Ni₂P (nickel phosphide) in P4₂/mnm / LDA (VWN) / electronic density of states near the Fermi level (within about 0.2 eV): 0.759 states/eV per atom
corundum-type Ti₂O₃ in R-3c / GFN1-xTB (tight binding) / electronic density of states near the Fermi level (within about 0.2 eV): 1.879 states/eV per atom
Ta₂CrMo intermetallic in P4/mmm / DFT (PBEsol) (remark: without LO-TO splitting) / highest-frequency Γ mode without LO–TO splitting: 256 cm^-1
BeMn₂Se₂Te in P3m1 / DFT (LDA) (remark: not the ground state) / magnetization M: 1.6 μ_B/atom
Li4TiS4 in I-42m / DFT (r2SCAN) / m_h* (harmonic average over directions): 1.918 m_e / modulus of rigidity (Hill average): 14.84 GPa / Young's modulus (Voigt–Reuss–Hill average): 37.63 GPa / C11: 60.09 GPa / C12: 13.72 GPa
CdPb₃Se₂Te₂ in R3m / DFT (PBEsol) / E_form: -0.4 eV atom⁻¹
ordered Zr₀.₇₅Ti₀.₂₅Bi in P3m1 / DFT (PBEsol) / bulk modulus: 89 GPa
LaMnO₃ (lanthanum manganese oxide) in Pm-3m / WC / atomic volume: 11 Å3/atom [observed: LaMnO3 (Pnma): volume = 12.24 Å³/atom (diffraction)]
ZrNbC2 in P4/mmm / DFT (r2SCAN) / E_form: -0.9 eV atom⁻¹
CrNi₂Al₃ intermetallic in P4/mmm / PBEsol+DMFT (remark: not the ground state) / largest local d moment surviving at long times in the paramagnet: 2.474 μ_B / largest instantaneous d-shell magnetic moment: 3.009 μ_B
La2S2HF in P-6m2 / DFT (PBEsol) / ε_s: 17
Hf₆CuTe₂ (hafnium copper telluride) in P-62m / PET-MAD-S 1.6 (machine-learned potential) / atomic volume: 21 Å3/atom
C3H6O in P21/c, at 6 GPa / r2SCAN+D3(BJ) / theoretical band gap: 3.9 eV
Hf₆MoCo₅ intermetallic in Immm / DFT (r2SCAN) / electronic density of states near the Fermi level (within about 0.4 eV): 0.486 states/eV per atom / spin polarization near E_F: 47.20 % / maximum atom-resolved spin moment: 1.326 μ_B
Co₂PtNi intermetallic in Pmmm / DFT (r2SCAN) / magnetization M: 1.3 μ_B/atom
Ti₈NiCu₃ intermetallic in P4/mmm / r2SCAN+rVV10 / atomic volume: 15 Å3/atom
LaNiSb (lanthanum nickel antimonide) in P6₃/mmc, +1.2% biaxial strain in the (10-10) plane / DFT (r2SCAN) / lattice parameter c: 8.622 Å / crystal density: 7.345 g cm⁻³ / mean distance to the closest neighbouring atom: 2.778 Å / minimum first-shell distance around Sb: 2.536 Å / d_max from Sb to its first coordination shell: 2.541 Å / out-of-plane strain ε_⊥ for the (10-10) orientation: -1.250 % [observed: unstrained LaNiSb (P63/mmc): a = 4.406, c = 8.396 Å (X-ray powder diffraction)]
C6H7N3O3 in P21/c, +1.6% biaxial strain in the (001) plane, other dimensions held / rVV10 (remark: doubtful) / electron effective mass: 4.59 m_e
SrLaRu2Ge2 in P4mm, +6.75% shear strain between [100] and [001] / DFT (r2SCAN) / mean distance to the closest neighbouring atom: 2.681 Å / minimum first-shell distance around Ru: 2.484 Å / d_max from Ru to its first coordination shell: 2.521 Å
Ba3Tb2O5Cl2 in I4/mmm, -1.2% biaxial strain in the (110) plane / DFT (PBEsol) / maximum atom-resolved spin moment: 5.755 μ_B / strain-induced change in total energy: 2.641 meV atom⁻¹ / average in-plane stress (tensile positive): -1.811 GPa
Ba₂La₂O₅ (barium lanthanum oxide) in P2₁/c / DFT (LDA) / theoretical band gap: 3.7 eV
HgMg₂Te₃ (mercury magnesium telluride) in Imm2 / SG4 / electron effective mass: 0.12 m_e
Cs2InH5 in P4/mmm, +1% uniaxial strain along [110] / DFT (r2SCAN) / electron effective mass: 0.42 m_e
ordered Sn₀.₅Ge₀.₅Se in P4/mmm / DFT (PBEsol) / E_form: -0.3 eV atom⁻¹